First-principles data

WS2 (P63/mmc), -2.4% biaxial strain in the (0001) plane by PBE+D3(BJ) → softest optical mode frequency at q = 0 (negative if unstable) 30.72 1/cm, orientationally averaged electronic relative permittivity εr,∞ 11.53, static refractive index n(0) averaged over directions 3.396; vs experimental value: unstrained WS2 (3R, R3m): electronic permittivity 6.8 (along c, 77 K, derived from reflectance at 0.83 um, liquid-nitrogen temperature); unstrained WS2 (layered, uniaxial, P63/mmc): refractive index 2.44 (at 1550 nm, along c, spectroscopic ellipsometry)
Al2B2N3As (Pmm2) by PBE+D3(BJ) → cell volume per atom 13.3 Å3/atom
Rb (Im-3m) by PET-OMat-S (machine-learned potential) → B0 4 GPa; vs experimental value: bulk modulus 2.5 GPa (bcc)
MnCoW2O8 (P2) by CHGNet 0.3.0 (machine-learned potential) → cell volume per atom 11.9 Å3/atom
Sr2ScNbO6 (Amm2), -3% biaxial strain in the (010) plane by HSEsol → theoretical minimum direct energy gap 2.440 eV
Ti8CN3 (P2/m) by PET-MAD-S 1.6 (machine-learned potential) → modulus of rigidity (Hill average) 120.5 GPa, VRH-averaged elastic modulus E 300.0 GPa, VRH Poisson's ratio 0.245, vL (polycrystal) 8.582 km/s, polycrystalline shear wave velocity 4.990 km/s, θD from elastic constants 710.4 K
GeSb2Te4 (I-4m2) by GGA-PBE → mass per unit volume 6.095 g cm⁻³, average nearest-neighbor distance 3.021 Å, lattice constant a 6.102 Å, c lattice constant 12.10 Å, average distance from the Te site to the atoms in its nearest-neighbour shell 3.046 Å; vs experimental value: GeSb2Te4 (stable, layered, R-3m): density 6.467 g/cm³ (calculated from lattice parameters)
BaPbZr2O6 (Pmm2), -1.5% strain applied along the [001] axis by HSE06@PBE → theoretical minimum direct energy gap 4.891 eV
ScHf2TaO8 (I-4), +3% equibiaxial strain in (001) by GGA-PBEsol → εs 80.8
WSTe (P-6m2), 30% unlike-species pairs, P3m1 ordering by PBE+D3(BJ) → E − E(P-3m1 order, 10% unlike pairs) 4.713 meV per atom
Ga2AlAs3 (P3m1) by HSE06 hybrid DFT → theoretical minimum direct energy gap 1.615 eV
WMoS2Se2 (P-6m2), +3.6% biaxial strain in the (0001) plane by PBE+D3(BJ) → softest optical mode frequency at q = 0 (negative if unstable) 29.46 1/cm